{"compound": "lanthanum cobaltite", "space_group": "I4/mcm, no. 140", "method": "r2SCAN+U", "theoretical density [g/cm3]": 7.42, "lab value": "LaCoO3 (R-3c): density 7280 kg/m³, or 7.28 g/cm³ (298 K, from lattice constants)"}
{"compound": "CeSi", "space_group": "Pnma", "method": "r²SCAN", "remark": "the magnetic order is undecided", "maximum local magnetic moment [μB]": 1.09, "μ_0M_s [T]": 0.35, "magnitude of the spin polarisation of the Fermi-level density of states [%]": 16, "magnetic energy difference ΔE = E_other − EFM (lowest-energy other order) [meV per magnetic atom]": -2, "lab value": "saturation moment per atom 0.875 μB (orthorhombic FeB-type, single crystal)"}
{"compound": "Mn2FeAl3", "space_group": "P4/mmm", "method": "r²SCAN", "maximum local magnetic moment [μB]": 2.83, "μ_0M_s [T]": 0.44, "magnitude of the spin polarisation of the Fermi-level density of states [%]": 8, "magnetic energy difference ΔE = E_other − EFM (lowest-energy other order) [meV per magnetic atom]": -40}
{"compound": "double perovskite GdO6RuSr2", "method": "r²SCAN", "enthalpy of formation [eV atom⁻¹]": -2.70}
{"compound": "Ag2CdGeSe4", "space_group": "Pc, no. 7", "method": "r2SCAN+rVV10", "shear modulus μ [GPa]": 13, "modulus of elasticity in tension [GPa]": 35}
{"compound": "NbPdTa10", "space_group": "Cmmm, no. 65", "method": "r²SCAN", "specific surface energy of the easiest face in its most favourable termination [J m-2]": 1.94, "Φ (lowest-energy face, lowest-energy termination) [eV]": 4.16, "proportion of palladium on the lowest-energy crystal face as viewed from above [%]": 77}
{"compound": "SrZn12", "space_group": "P6/mmm, no. 191", "method": "r²SCAN", "enthalpy of formation [eV atom⁻¹]": -0.13}
{"compound": "Co4GaTi3", "space_group": "R-3m, no. 166", "system": "(01-15) facet", "method": "r²SCAN", "work function Φ [eV]": 3.76}
{"compound": "GaLa3Pd2", "space_group": "Cmcm, no. 63", "method": "r²SCAN", "atomic volume [Å³/atom]": 26.4}
{"compound": "Cd3HgSe2Te2", "space_group": "Pmn2_1, no. 31", "system": "(100) facet", "method": "r2SCAN+rVV10", "surface formation energy [J m-2]": 0.33}
{"compound": "Al3Fe2", "space_group": "C2/m, no. 12", "system": "(112) facet", "method": "r²SCAN", "surface formation energy [J m-2]": 1.47}
{"compound": "Ru2WZn", "space_group": "Fm-3m, no. 225", "method": "PBEsol", "atomic volume [Å³/atom]": 13.9}
{"compound": "HgMnO6Te", "space_group": "P312, no. 149", "method": "r2SCAN+U", "theoretical density [g/cm3]": 7.17, "energy above the convex hull of competing phases [meV atom⁻¹]": -39}
{"compound": "AsCaMg2P", "space_group": "P3m1, no. 156", "method": "HSE06 with spin-orbit coupling where it matters, averaged at 300 K, over all directions", "average effective mass of holes with the HSE06 hybrid functional [m_0]": 0.55}
{"compound": "Mg2N9Zr6", "space_group": "Cmc2_1, no. 36", "method": "r²SCAN", "theoretical density [g/cm3]": 5.94, "energy above the convex hull of competing phases [meV atom⁻¹]": 17, "E_coh per atom [eV atom⁻¹]": 6.46, "density of states at the Fermi energy [per eV per atom]": 0.10}
{"compound": "Pd2Pt3", "space_group": "R-3m", "method": "r²SCAN", "remark": "the magnetic order is undecided", "magnetic moment [μ_B/atom]": 0.27}
{"compound": "Ce6O15U", "space_group": "P3m1, no. 156", "method": "r²SCAN", "theoretical density [g/cm3]": 7.36, "energy above the convex hull of competing phases [meV atom⁻¹]": 35, "E_coh per atom [eV atom⁻¹]": 6.86}
{"compound": "Ru4SnGe2Si", "space_group": "P1", "method": "r²SCAN", "enthalpy of formation [eV atom⁻¹]": -0.25}
{"compound": "2H ε-gallium selenide", "method": "r2SCAN+rVV10", "theoretical density [g/cm3]": 5.02, "energy above the convex hull of competing phases [meV atom⁻¹]": -91, "E_coh per atom [eV atom⁻¹]": 3.53, "lab value": "GaSe (phase not stated): density 5.03 g/cm³ (298 K)"}
{"compound": "Ca7PbSe6S2", "space_group": "P4/mmm", "method": "r2SCAN+rVV10", "theoretical density [g/cm3]": 4.17, "energy above the convex hull of competing phases [meV atom⁻¹]": 24, "E_coh per atom [eV atom⁻¹]": 4.70}
{"compound": "Ac6P5RbTe2", "space_group": "R-3m, no. 166", "method": "HSE06", "calculated band gap [eV]": 0.77}
{"compound": "magnesium metagermanate", "space_group": "C2/m, no. 12", "method": "HSE06", "calculated smallest direct band-gap energy Eg,dir [eV]": 4.81, "lab value": "MgGeO3 (Pbca): optical gap 5.68 eV (polycrystal, 295 K, diffuse reflectance)"}
{"compound": "Ni2SiZn3", "space_group": "Fd-3m, no. 227", "system": "(100) facet, slab: large", "method": "r²SCAN", "r²SCAN adsorption energy of H [eV]": -0.53, "r²SCAN adsorption energy of S [eV]": -1.44, "r²SCAN adsorption energy difference ΔE_H* − ΔE_S* [eV]": 0.91}
{"compound": "La3O6Sc", "space_group": "R-3, no. 148", "method": "r²SCAN", "STH level depth [eV]": 1.58, "hole self-trapping energy [eV]": 0.50}
{"compound": "InMnPd4", "space_group": "P2_1/m, no. 11", "method": "r²SCAN", "K0 [GPa]": 150}
{"compound": "KGaSb4Si2Se12", "space_group": "P-42c", "method": "r2SCAN+rVV10", "atomic volume [Å³/atom]": 29.1}
{"compound": "KTi2S4", "space_group": "P21/m", "method": "r²SCAN", "remark": "the magnetic order is undecided", "magnetic moment [μ_B/atom]": 0.14}
{"compound": "Sn3Th3Y2", "space_group": "P6_3/mcm, no. 193", "system": "(10-10) facet", "method": "r²SCAN", "Ead (intact CH4, r2SCAN) [eV]": -0.10}
{"compound": "cobalt diboride", "space_group": "Pnma, no. 62", "method": "r²SCAN", "magnetic moment [μ_B/atom]": 0.00}
{"compound": "As2SeSn4", "space_group": "R-3m, no. 166", "method": "r2SCAN+rVV10", "magnetic moment [μ_B/atom]": 0.00}
{"compound": "AlCo2Pa", "space_group": "Fm-3m, no. 225", "method": "r²SCAN", "atomic volume [Å³/atom]": 16.0}
{"compound": "Mg3Sc2GeS4", "space_group": "Cm", "method": "HSEsol", "calculated smallest direct band-gap energy Eg,dir [eV]": 1.12, "calculated band gap in the presence of spin-orbit coupling [eV]": 1.00, "theoretical density [g/cm3]": 3.30, "energy above the convex hull of competing phases [meV atom⁻¹]": 96}